First-principles data

| formula | symmetry | system | observed | theory | remark | result |
|---|---|---|---|---|---|---|
| TaIrPdNi | I-4m2 | - | - | DFT-LDA | - | N(E) within ~0.2 eV of E_F 0.681 states/eV per atom; mean magnitude of the group velocity on the Fermi surface 3.235 10⁵ m/s |
| Ga3AlP4 | No. 115 | +0.75% (001) biaxial strain | - | DD-r2SCANH | - | computed E_gap 2.20 eV |
| RuGa2 | No. 123 | - | - | GAM | - | average volume per atom 17.6 Å^3/atom |
| W2NiSi | No. 123 | - | - | GGA-PBEsol | - | formation energy per atom 0.02 eV/atom |
| Rb2VCl3F | Immm | +2.4% uniaxial strain along [001], other dimensions held | - | PBEsol+U | not the ground state | largest local magnetic moment (spin contribution) 2.706 μ_B |
| Be2Sn2P3As | No. 5 | +1.2% (001) biaxial strain | - | r2SCAN meta-GGA | - | first-shell As bond distance (max.) 2.286 Å; strain component in the direction normal to (001) -0.741 % |
| Mg2Bi2O7 | C2/m | on the lattice of Mg2V2O7 | - | SCAN+rVV10 | - | computed minimum direct band gap 0.875 eV |
| Ta3NbTi2C6 | No. 156 | - | - | r2SCAN meta-GGA | - | formation energy per atom -0.87 eV/atom |
| Ga5Al2P3Sb4 | No. 160 | P = 3 GPa | - | PBE0 | - | average volume per atom 24.1 Å^3/atom |
| HfZrTiS6 | No. 156 | +0.75% [11-20] uniaxial strain | - | r2SCAN+D3(BJ) | doubtful | average volume per atom 21.5 Å^3/atom |
| MgAlGaSnAs4 | I-4 | - | - | GGA-PBEsol | - | formation energy per atom -0.31 eV/atom |
| Pt6SnPb5 | R32 | -1.5% biaxial strain in the (0001) plane | - | GGA-PBEsol | - | lowest zone-center optical phonon frequency (negative if imaginary) 52.70 cm^-1 |
| CuNbO3 | No. 12 | -3% (100) biaxial strain | unstrained CuNbO3 (C2/m): smallest direct gap 2.09 eV (powder, diffuse reflectance) | HSE06 hybrid DFT | - | computed minimum direct band gap 2.407 eV; strain energy 7.952 meV per atom; average in-plane stress (σ_xx + σ_yy)/2 (tensile > 0) -3.031 GPa |
| Al7As2Sb5 | No. 160 | - | - | r2SCAN-L | - | computed minimum direct band gap 0.655 eV |
| Al3SiCN3 | No. 6 | - | - | RS-DDH | - | computed E_gap 5.14 eV |
| Sc2PSe | No. 123 | - | - | TPSS | - | N(E) within ~0.2 eV of E_F 0.375 states/eV per atom; mean magnitude of the group velocity on the Fermi surface 6.526 10⁵ m/s |
| CsRb2ReO4 | No. 82 | - | - | GGA-PBEsol | without LO-TO splitting | highest phonon wavenumber at q = 0 (without LO–TO splitting) 846 cm^-1 |
| Ba2NiHg | No. 160 | - | - | HSE06 hybrid DFT | - | average volume per atom 39.5 Å^3/atom |
| VBiTe | No. 31 | - | - | GGA-PBEsol | not the ground state | formation energy per atom -0.04 eV/atom |
| HfTaNi4Si4 | No. 65 | P = 10 GPa | - | r2SCAN+rVV10 | - | N(E) within ~0.2 eV of E_F 0.508 states/eV per atom |
| AuGa | No. 187 | - | - | N12 | - | lowest zone-center optical phonon frequency (negative if imaginary) 129.9 cm^-1 |
| MoWO5 | No. 38 | - | - | GGA-PBEsol | - | lowest zone-center optical phonon frequency (negative if imaginary) 89.07 cm^-1 |
| RaBi2O6 | P-31m | - | - | r2SCAN meta-GGA | - | lowest zone-center optical phonon frequency (negative if imaginary) 69.60 cm^-1; average high-frequency dielectric constant 3.965; mean long-wavelength refractive index 1.991 |
| RuCuAl2 | R3m | - | - | PET-OMat-S (machine-learned potential) | without LO-TO splitting | highest phonon wavenumber at q = 0 (without LO–TO splitting) 350 cm^-1 |